Calculated properties

Tl2Na2PBr [P4mm] by PET-MAD-S 1.6 (machine-learned potential) → average volume per atom 30 Å3/atom
N2 O1 Si2 [Cmc2₁, No. 36], -1% uniaxial strain along [001] by GGA-PBEsol → strain-induced change in total energy 1.193 meV/atom, uniaxial normal stress (compression negative) -2.978 GPa
cubic BiF₃ by WC → E_form -2.3 eV per atom; vs measured: formation enthalpy = -904 kJ/mol (cubic)
O3 Sn1 Zr1 [P4mm, No. 99] by SevenNet-l3i5 (machine-learned potential) → total energy with respect to the Pm3̄m structure -98.96 meV/atom
LiSbS2 [Pmmm], at 8 GPa by PBE+D3(BJ)+SOC → density of states within about 0.2 eV of the Fermi energy 0.326 states/eV per atom, average Fermi velocity 5.451 10⁵ m/s
Mo1 S4 V1 [P6̄m2, No. 187], +3% biaxial strain in the (0001) plane by rev-vdW-DF2 → strain component in the direction normal to (0001) -1.119 %
Ge2 N4 Si1 [Cc, No. 9], +2.25% shear strain between [010] and [001] by r2SCAN meta-GGA → conduction-band effective mass 0.30 m₀
L12 Fe₃Ge by r2SCAN meta-GGA → density of states within about 0.2 eV of the Fermi energy 0.395 states/eV per atom, average Fermi velocity 5.298 10⁵ m/s, DOS spin polarization near EF 7.27 %, largest single-site spin moment (m_max) 2.710 μ_B; vs measured: ordered moment = 2.2 μB (for Fe, magnetization and Mossbauer spectroscopy)
wurtzite GaAs [P63mc] by GGA-PBEsol → lowest zone-center optical phonon frequency (negative if imaginary) 55.87 1/cm
Ba1 Cu4 O4 Pb1 [I4̄m2, No. 119] by revPBE → conduction-band effective mass 0.85 m₀
WSSe, sheet, +1.5% biaxial strain in its plane by GGA-PBEsol → calculated band-gap energy 1.6 eV
Al1 Na1 O1 Se1 [Pmm2, No. 25] by PBE+D3(BJ) → average Fermi velocity 5.268 10⁵ m/s
cubic BaF₂ by GGA-PBE (remark: doubtful) → unit-cell parameter a 6.239 Å, mean nearest-neighbour (NN) spacing 2.701 Å, shortest Ba–X distance (X in the first shell) 2.701 Å, first-shell Ba bond distance (max.) 2.701 Å; vs measured: a = 6.2 Å (cF12)
Co3 Fe2 Pt3 [P4̄m2, No. 115] by SevenNet-0 (machine-learned potential) → average volume per atom 13 Å3/atom
Al4 La3 O12 Y1 [Im3̄m, No. 229], at 3 GPa by GGA-PBEsol → lowest zone-center optical phonon frequency (negative if imaginary) -137.9 1/cm
As1 Br1 Ni2 [P6̄m2, No. 187], at 10 GPa by GGA-PBEsol → density of states within about 0.2 eV of the Fermi energy 0.522 states/eV per atom, average Fermi velocity 4.167 10⁵ m/s